At the DFT-r2SCAN level, LiCaFeO3 [C2] shows an energy of formation of -2.30 eV/atom. According to DFT-PBEsol, tetragonal SnNi₃Y₂Ge₄ [P4̄m2] has a density of states within about 0.2 eV of the Fermi level of 0.326 states/eV per atom. According to LAK, cubic BiAgSrBa [F4̄3m] ((111) biaxial strain, ε = +1%) has an energy relative to the unstrained cell of 1.002 meV/atom and a mean in-plane stress, positive in tension of 0.495 GPa. According to DFT-PBEsol, Nb4Cu3Rh [Pmmm] has a theoretical band gap of 0.00 eV. According to rVV10, 3R-TaSe₂ (at p = 2 GPa) has a density of states within about 0.2 eV of the Fermi level of 0.832 states/eV per atom and a mean Fermi velocity of 2.625 10⁵ m/s. At the DFT-r2SCAN level, rhombohedral PbGe₃Te₄ [R3̄m] shows a density of 6.799 g/cm³, a mean distance to the nearest neighbour of 3.027 Å, a lattice constant a of 4.306 Å, a lattice constant c of 42.69 Å and a mean distance from the Pb site to its 6 nearest neighbours of 3.236 Å. At the HSEsol level, monoclinic CdSbO₂F [P2₁/m] (uniaxial [010] strain of +2%) shows a theoretical smallest direct gap of 3.114 eV. According to DFT (LDA), C3S2 [Cmce] has a theoretical smallest direct gap of 1.799 eV. As measured, ZrGeO4 (I41/a) has a highest zone-centre phonon of 802 cm⁻¹ (powder, Raman spectroscopy). At the rigid-ion Morse (force field) level, orthorhombic ZrGeO₄ [Cmmm] (remark: without LO-TO splitting) shows a top optical phonon of 956 cm-1. As measured, Sn (Fd-3m) has a Debye temperature of 210 K (gray). As measured, Sn (I41/amd) has a Poisson's ratio of 0.34 (polycrystal, rolled), a Knoop hardness of 7.2 kgf/mm² (polycrystal, 25 g load) and a transverse speed of sound of 1670 m/s, or 1.67 km/s (298 K, rolled). As measured, Sn (phase not stated) has a longitudinal speed of sound of 3.32 km/s (plate (bulk) velocity). At the DFT-PBEsol level, alpha-Sn shows a Poisson's ratio (Hill average) of 0.279, a Vickers hardness (empirical estimate) of 3.259 GPa, a longitudinal speed of sound in a polycrystal of 3.534 km/s, a transverse speed of sound in a polycrystal of 1.957 km/s and an elastic Debye temperature of 198.5 K. At the DFT-HSE06 level, orthorhombic ordered K₂LiAl₀.₅Ga₀.₅P₂ [I222] (at p = 4 GPa) shows a theoretical smallest direct gap of 2.816 eV and a hole mass (harmonic mean over directions) of 0.947 m_e. According to PBEsol+DMFT, rhombohedral ZnPdLa₂O₆ [R3̄] has a largest lasting moment of a d shell in the paramagnet of 0.000 μB and a largest instantaneous moment of a d shell of 1.107 μB. According to DFT-PBEsol, tetragonal Ir₅CrAs [P4/mmm] has a volume of 14.5 Å³/atom. According to PET-OMat-S (machine-learned potential), orthorhombic Cu₃NiCa₄ [Pmm2] has a shear modulus (Hill average) of 20.87 GPa, a Young's modulus (Hill average) of 53.11 GPa, a Poisson's ratio (Hill average) of 0.273, a longitudinal speed of sound in a polycrystal of 4.261 km/s, a transverse speed of sound in a polycrystal of 2.382 km/s and an elastic Debye temperature of 277.1 K. According to DFT-PBEsol, tetragonal ZnPt₆Sb [P4/mmm] ((001) biaxial strain, ε = +2.4%) has a volume of 15.6 Å³/atom. In the lab, ZrO2 (Pbca) shows a = 10.086, b = 5.261, c = 5.091 Å (powder, time-of-flight neutron diffraction, on the paper's own axes). In the lab, unstrained ZrO2 (phase not stated) shows a density of 6.1 g/cm³ (ceramic, approximate value). At the DFT-r2SCAN level, orthorhombic-I ZrO2 [Pbca] (-1.6% biaxial strain in the (001) plane) shows a lattice constant a of 5.020 Å, a lattice constant b of 9.937 Å, a lattice constant c of 5.333 Å, a density of 6.153 g/cm³, a mean distance to the nearest neighbour of 2.072 Å and a shortest distance from O to its first shell of neighbours of 2.037 Å. At the PET-OMAD-S (machine-learned potential) level, HfZnBi [I4/mmm] (+3% shear strain between [110] and [001]) shows an energy relative to the unstrained cell of 2.035 meV/atom and a shear stress of 1.030 GPa. According to DFT-PBEsol, monoclinic Al₂Au₂GeO₆ [C2/m] has a mean electron mass of 0.58 m_e. According to HSE06+D3, As2SO2 [C2] (+1.5% biaxial strain in the (001) plane) has a longest distance from O to its first shell of neighbours of 1.806 Å and a strain normal to the (001) plane of -0.403 %. At the DFT-PBEsol level, cubic SnZnLi₂ [F4̄3m] shows a bulk modulus of 48 GPa. At the DFT-r2SCAN level, tetragonal NbBiO₄ [I4₁/amd] shows a mean electron mass of 0.50 m_e. At the DFT-PBEsol level, monoclinic Ni₄AlCo₃ [P2/m] shows a volume of 10.7 Å³/atom. According to DFT-PBEsol, Ca3In2O5Se [P4/mmm] has a mean electron mass of 0.20 m_e. At the DFT-r2SCAN level, orthorhombic GaScO₃ [Pmn2₁] shows an energy of formation of -2.72 eV/atom.